DFT results

r2SCAN+rVV10 predicts that Cu2SiSe3 in Cc has a volume of 20.4 Å³ per atom.
HSE06+D3 predicts that ZnGa2SiSb4 in I-42m has a magnetic moment of 0.00 μB per atom.
r2SCAN gives BaYCuCoO5 in P4mm a volume of 12.6 Å³ per atom.
r2SCAN gives Mn4B3C in Pm a largest atomic moment of 2.32 μB, a magnetisation of 1.55 T, a size of the spin polarisation at Fermi level of 38 % and a lead of parallel spins over the best other order of 66 meV per magnetic atom.
PBE gives V3Al in Fm-3m a formation energy of -0.13 eV per atom.
r2SCAN gives Li3Mn2CoP3 in P4/nmm a density of 3.43 g/cm³, a cohesive energy of 3.58 eV/atom and a states at Fermi level of 0.101 per eV per atom.
r2SCAN+rVV10 gives Rb2PaF7 in C2/c a volume of 16.1 Å³ per atom. In experiments on it, the volume is 16.35 Å³/atom (100 K, diffraction).
r2SCAN+rVV10 predicts that AgNiCl4 in P-1 has a magnetic moment of 0.00 μB per atom.